compound & space group & system & theory & remark & result & measured \\
\hline
AlB$_4$N$_4$P & #160 & - & rVV10 & doubtful: it includes the strain energy of another functional's geometry & formation energy -0.69 eV atom⁻¹ & - \\
HgLi$_2$SiSe$_4$ & #121 & - & DFT-PBEsol & - & hole conductivity effective mass (directional harmonic mean) 1.270 mₑ; G$_{Hill}$ 14.11 GPa; Hill Young's modulus E$_H$ 37.61 GPa; stiffness matrix element C11 55.45 GPa; stiffness matrix element C12 37.59 GPa & - \\
tau-MnAl & P4/mmm & +0.5% uniaxial strain along [100] & DFT-PBEsol & - & magnetic moment per atom 1.14 μ_B/atom & - \\
Al$_3$Cu$_2$Ir & #65 & - & DFT-PBEsol & without LO-TO splitting & highest phonon wavenumber at q = 0 (without LO–TO splitting) 352 1/cm & - \\
CdCN$_2$ & #122 & biaxially strained by -1.5% in the (100) plane & hybrid DFT (HSE06) & - & atomic volume 17.0 Å³/atom & unstrained CdCN2 (R-3m): volume 13.10 Å³/atom (diffraction) \\
SnBaLi$_2$O$_4$ & #121 & - & DFT-PBEsol & - & bulk modulus B$_0$ 74 GPa & - \\
Sc$_6$Mg$_2$C & #225 & - & MACE-MPA-0 (machine-learned potential) & - & formation energy -0.19 eV atom⁻¹ & - \\
Cs$_6$OPo$_2$ & #164 & - & DFT (r2SCAN) & - & lattice constant a 8.323 Å; lattice parameter c 6.741 Å; ρ 5.056 g/cm3; mean distance to the closest neighbouring atom 3.128 Å & - \\
MoGeSi & P4/mmm & - & vdW-DF2 & - & lowest optical-branch frequency at the BZ center (negative for an imaginary mode) 128.8 1/cm & - \\
hcp Ir & - & ε$_{biax}$ = +3.6% in the (11$\bar{2}$0) plane, all other strains zero & DFT (LDA) & - & near-Fermi-level density of states (DOS, window half-width ≈ 0.2 eV) 1.330 states/eV per atom; Fermi velocity averaged over the Fermi surface 4.893 10⁵ m/s & - \\
GaCl$_2$I & #12 & - & MACE-MPA-0+D3(BJ) (machine-learned potential) & - & atomic volume 34.3 Å³/atom & - \\
CrMn2Ga & Fm-3m & - & DFT-PBEsol & doubtful & stiffness matrix element C12 180.2 GPa; stiffness matrix element C44 123.7 GPa; max. atomic spin moment m$_s$ 0.935 Bohr magnetons; Hill-averaged Poisson ratio 0.312; longitudinal sound velocity v$_l$ (polycrystalline) 6.447 km/s; polycrystalline transverse sound velocity 3.367 km/s & - \\
Sb$_2$SSe$_2$ & #12 & - & SCAN+rVV10 & - & atomic volume 26.3 Å³/atom & - \\
CdHf$_5$ & #123 & - & hybrid DFT (HSE06) & without LO-TO splitting & highest phonon wavenumber at q = 0 (without LO–TO splitting) 141 1/cm & - \\
AlIn$_2$As$_3$ & #44 & - & PET-OMAD-S (machine-learned potential) & - & mean κ$_{lat}$ (T = 300 K) 12.96 W/(m·K); directionally averaged lattice thermal conductivity at 300 K without isotope scattering 12.98 W/(m·K) & - \\
Cd$_2$SSe & #115 & - & DFT (LDA) & without LO-TO splitting & highest phonon wavenumber at q = 0 (without LO–TO splitting) 285 1/cm & - \\
BaSr$_3$S$_4$ & #221 & - & SevenNet-l3i5+D3(BJ) (machine-learned potential) & - & bulk modulus B$_0$ 48 GPa & - \\
BiRbTe$_2$ & #166 & - & DFT (r2SCAN) & - & CBM effective mass 0.17 mₑ & - \\
AgIn2PSe2 & I-4m2 & - & hybrid DFT (HSE06) & without LO-TO splitting & highest phonon wavenumber at q = 0 (without LO–TO splitting) 319 1/cm & - \\
Ti$_2$MgC & #166 & - & DFT-PBEsol & without LO-TO splitting & highest phonon wavenumber at q = 0 (without LO–TO splitting) 655 1/cm & - \\
GaSi5 & P-6m2 & on the lattice of GaAl5 & BLYP & - & near-Fermi-level density of states (DOS, window half-width ≈ 0.2 eV) 0.452 states/eV per atom & - \\
CdFrICl$_2$ & #123 & - & DFT (r2SCAN) & doubtful: the cell and its end members may not have kept one structure & ΔH$_{mix}$ relative to FrCdCl$_3$ (Pm$\bar{3}$m) and FrCdI$_3$ (Pm$\bar{3}$m) 42.23 meV atom⁻¹ & - \\
Hg$_5$CdTe$_6$ & #156 & -0.8% uniaxial deformation along [0001] & hybrid DFT (HSE06) & - & strain energy E$_s$ 0.332 meV atom⁻¹; axial stress under uniaxial loading (tensile positive) -0.386 GPa & - \\
RuKO$_3$ & #123 & - & hybrid DFT (HSE06) & - & formation energy -0.97 eV atom⁻¹ & - \\